Computed values

Calculations on PbCdS₂ [C2/m] with rVV10 yield a volume of 24 Å³ per atom.

Calculations on NbCd₃ [Pm3̄m] with r²SCAN-L yield a volume of 20 Å³ per atom. In the lab, it shows a volume of 18.72 Å³/atom (diffraction).

With PBEsol, we obtain for MgCd₂ZnS₄ [P4̄2m] a volume of 23 Å³ per atom.

With vdW-DF2, we obtain for niobium (uniaxial strain ε = -0.75% along [001]) a volume of 19 Å³ per atom. Experimentally, unstrained Nb (Im-3m) has a volume of 18.56 Å³/atom (diffraction).

Calculations on SrLi₂Te₂ [I4/mmm] with vdW-DF3-opt2 yield a volume of 26 Å³ per atom.

With BEEF-vdW, we obtain for AlZn [Cm] a volume of 16 Å³ per atom.

With r²SCAN+rVV10, we obtain for NiC₂N₂SeS [Cm] a volume of 16 Å³ per atom.

With r²SCAN-L, we obtain for Mg₂Pb₃ [R3̄m] a volume of 28 Å³ per atom.

With PET-OMAD-S (machine-learned potential), we obtain for NaCuO [I4/mmm] a volume of 15 Å³ per atom. Measurements on NaCuO (I4/mmm) find a volume of 15.27 Å³/atom (diffraction).

Calculations on rock-salt CsF [Fm-3m] (-0.8% uniaxial strain along [001]) with PBEsol yield a volume of 26 Å³ per atom. Measurements on unstrained CsF (Fm-3m) find a volume of 27.11 Å³/atom (diffraction).

Calculations on CdMg₃Se₄ [Pmm2] with SevenNet-0 (machine-learned potential) yield a volume of 28 Å³ per atom.

With PBEsol, we obtain for Sr₂CdMoO₆ [I4/m] a volume of 13 Å³ per atom.

Calculations on Hf₂SnS₆ [P3̄m1] (under 0.5 GPa) with rVV10 yield a volume of 23 Å³ per atom.

Calculations on RbScO2 [P63/mmc] (-1% uniaxial strain along [1-100]) with PET-OMAD-S (machine-learned potential) yield a volume of 14 Å³ per atom. When unstrained RbScO2 (P63/mmc) is measured, the volume is 14.63 Å³/atom (diffraction).

Calculations on IrRhPt₁₀ [I4/mmm] (-1.5% biaxial strain parallel to (001)) with HSE06 yield a volume of 15 Å³ per atom.

Calculations on hafnon (hafnium silicate) with vdW-DF-cx yield a volume of 11 Å³ per atom. As measured, HfSiO4 (I41/amd) has a volume of 10.73 Å³/atom (diffraction).

With PET-OMAD-S (machine-learned potential), we obtain for W₃PN₂ [R32] a volume of 12 Å³ per atom.

With rigid-ion Morse (force field), we obtain for BaSr₃Ca₂O₆ [C2/m] a volume of 16 Å³ per atom.

With PBEsol, we obtain for MgTaRh2 [Fm-3m] a volume of 15 Å³ per atom.

With r2SCAN, we obtain for Ti₄BN₃ [Pm3̄m] a volume of 10 Å³ per atom.

With HSE12s, we obtain for Hf₂CuSn [P4/mmm] a volume of 19 Å³ per atom.

With rVV10, we obtain for Ga5N4 [R-3m] a volume of 11 Å³ per atom.

With r²SCAN+D4, we obtain for C₄O₆ [P2₁/c] a volume of 11 Å³ per atom.

With PBEsol, we obtain for InGaB₂N₄ [Amm2] (uniaxial strain ε = +2.4% along [010]) a volume of 9 Å³ per atom.

With r2SCAN, we obtain for LiScAuIn [F-43m] a volume of 18 Å³ per atom.

With r2SCAN, we obtain for Al₂B₃N₅ [I4̄m2] (under 2.5 GPa) a volume of 7 Å³ per atom.

Calculations on Ti2CuAl3 [R-3m] with r2SCAN yield a volume of 15 Å³ per atom.

With PET-OMat-S (machine-learned potential), we obtain for Co5IrNi3 [P31m] a volume of 11 Å³ per atom.

Calculations on Pb₃SnSeTe₃ [P4/mmm] (+2% biaxial strain parallel to (001)) with PBEsol yield a volume of 33 Å³ per atom.

Calculations on ScInS₂ [R3m] (-3.6% biaxial strain parallel to (0001)) with SG4 yield a volume of 20 Å³ per atom.

With SevenNet-l3i5 (machine-learned potential), we obtain for Zr₄PdAu [Cmmm] a volume of 21 Å³ per atom.

With PET-OMat-S (machine-learned potential), we obtain for LiTaRuGe [F-43m] a volume of 14 Å³ per atom.